Simulation summary

We ran GGA-PBEsol on LiGaF4 (space group Cmmm) and found that its mean atomic volume is 10.6 Å3/atom. We ran HSE06+D3 on Sr2CdCl6 (space group #162) (under 1.5 GPa) and found that its mean atomic volume is 27.9 Å3/atom. We ran PBEsol+D3(BJ) on Al3PAs2 (space group #119) and found that its mean atomic volume is 21.6 Å3/atom. We ran r²SCAN+rVV10 on CoNiAg4 (space group #123) and found that its mean atomic volume is 14.9 Å3/atom. When carborundum (space group #58) (under 6 GPa) is calculated with PET-OMAD-S (machine-learned potential), the mean atomic volume is 10.5 Å3/atom. When SiC (R3m) at ambient pressure is measured, the volume is 10.33 Å³/atom (diffraction). We ran GGA-PBEsol on BaPbWO6 (space group #149) and found that its mean atomic volume is 16.3 Å3/atom. When chromium diarsenide (space group #12) is calculated with GGA-PBEsol, the mean atomic volume is 14.7 Å3/atom. When CaFeCoSi2 (space group I-4m2) is calculated with BEEF-vdW, the mean atomic volume is 15.2 Å3/atom. When CsHF (space group #12) (under uniaxial strain of +1.5% in the [100] direction) is calculated with PET-OMAD-S (machine-learned potential), the mean atomic volume is 22.8 Å3/atom. When MgScPtAu (space group #216) is calculated with GGA-PBEsol, the mean atomic volume is 17.2 Å3/atom. When thallium(I) astatide (space group #225) is calculated with r²SCAN, the mean atomic volume is 45.9 Å3/atom. We ran r²SCAN on Sn3Si6C (space group #44) (under 2 GPa) and found that its mean atomic volume is 21.3 Å3/atom.